compound; symmetry; case; method; remark; result; measured
tetragonal yttrium dicarbide; I4/mmm; ε_[110] = +1%, uniaxial; r2SCAN; -; lowest optical phonon at the zone centre (negative if imaginary) 309.7 cm⁻¹; -
rhombohedral Pd3Si2; R-3m; +2.4% biaxial (0001) strain at constant perpendicular cell length; TM; -; "density of states within about 0.2 eV of the Fermi level 0.481 states/eV per atom; energy relative to the unstrained cell 17.13 meV/atom; mean in-plane stress, positive in tension 7.748 GPa"; -
tetragonal LaPt5Al2; I4/mmm; -; optB88-vdW; -; formation energy -1.04 eV per atom; -
tetragonal BaRhGe3; I4mm; -; MS-B86bl; -; volume 21.1 Å³ per atom; -
monoclinic Ti2Ta2C3; C2/m; lattice fixed to that of Cr2Ta2C3; PBEsol; -; lowest optical phonon at the zone centre (negative if imaginary) 145.6 cm⁻¹; -
HfZrPtSe3STe2; Cm; -; rVV10; -; volume 25.9 Å³ per atom; -
trigonal BaSr2NiSi2O8; P-3m1; -; r2SCAN; without LO-TO splitting; highest zone-center phonon 1016 cm⁻¹; -
tetragonal La2IrAg; P4/mmm; -; PBEsol; -; formation energy -0.37 eV per atom; -
IrAuSn4; P4/mmm; -; r2SCAN+SOC; -; density of states within about 0.2 eV of the Fermi level 0.349 states/eV per atom; -
tetragonal Sr2AlO3H; I4mm; at p = 12 GPa; HSE12s; -; calculated smallest direct gap 6.246 eV; -
orthorhombic Pb2HfOS3; Immm; -; r2SCAN; -; hole mass (harmonic mean over directions) 0.298 m_e; -
tetragonal Pb2FeO2F2; I4/mmm; -; r2SCAN; -; "density of states within about 0.2 eV of the Fermi level 0.092 states/eV per atom; spin polarisation near the Fermi level -47.27 %; largest spin moment on one atom 3.460 μB"; -
cubic ZrAuCu4; F-43m; -; HSE06; -; density of states within about 0.2 eV of the Fermi level 0.412 states/eV per atom; -
cubic CoW; Pm-3m; lattice fixed to that of CoFe; HLE17; doubtful; mean Fermi velocity 4.942 10⁵ m/s; -
Y2CN2O2; P-3m1; -; LDA; -; volume 13.2 Å³ per atom; -
tetragonal LiAgAl2Te4; I-4; -; mBJ; -; electron effective mass 0.25 electron masses; -
trigonal RuIr; P3m1; -; LDA; -; density of states within about 0.2 eV of the Fermi level 0.888 states/eV per atom; -
orthorhombic ordered Ti0.25Zr0.75N; Pmmm; -; LDA; -; density of states within about 0.2 eV of the Fermi level 0.354 states/eV per atom; -
cubic CdRhNiPb; F-43m; -; LDA; -; lowest optical phonon at the zone centre (negative if imaginary) 101.1 cm⁻¹; -
Hf3RhCu2; P4/mmm; -; SevenNet-l3i5 (machine-learned potential); -; "shear modulus (Hill average) 33.60 GPa; Young's modulus (Hill average) 93.89 GPa; elastic constant C11 185.9 GPa; elastic constant C12 134.0 GPa; elastic constant C13 137.8 GPa; elastic constant C33 179.9 GPa"; -
tetragonal ordered Ge0.5Si0.5C; P-4m2; -; HSE06; -; calculated band gap 2.32 eV; -
monoclinic Na2CaHfTe4; P2/m; -2.4% biaxial (001) strain at constant perpendicular cell length; HSE06; -; "calculated smallest direct gap 0.674 eV; energy relative to the unstrained cell 9.473 meV/atom; mean in-plane stress, positive in tension -2.173 GPa"; -
3R-silver indium oxide; -; -; PBEsol; doubtful: it relaxed to a cell whose proportions differ from the given one's by over 8%; bulk modulus 124 GPa; -
trigonal CdZn5S3Se3; P3m1; -; WC; -; calculated smallest direct gap 1.073 eV; -
cubic LiMgHgP; F-43m; -; PET-OMat-S (machine-learned potential); -; lowest optical phonon at the zone centre (negative if imaginary) 81.44 cm⁻¹; -
rhombohedral magnesium zirconium trioxide; R-3; lattice fixed to that of MgTiO3; WC; -; calculated band gap 4.49 eV; -
trigonal KLiZnO2; P3m1; -; HSE06+BSE; -; refractive index at 589 nm with excitons 1.994; -
trigonal RbPtO6Br; P312; lattice fixed to that of RbPtO6I; CAM-B3LYP; -; calculated smallest direct gap 5.743 eV; -
Cd2SnSiP4; I-4; -2.4% biaxial strain in the (110) plane; r2SCAN; -; "lowest optical phonon at the zone centre (negative if imaginary) 60.24 cm⁻¹; mean electronic relative permittivity 10.02; long-wavelength refractive index (mean over directions) 3.166"; -
rhombohedral Sr3Mn2O8; R-3m; -; PBEsol; -; magnetic moment 0.31 μB per atom; -
rhombohedral PtCu3; R-3m; -; PBEsol; -; formation energy -0.05 eV per atom; PtCu3 (Pm-3m): formation enthalpy = -43.19 kJ/mol (powder, direct synthesis calorimetry)
rhombohedral TlCd2BO3BrCl; R3; -; Hartree-Fock; -; lowest optical phonon at the zone centre (negative if imaginary) 19.88 cm⁻¹; -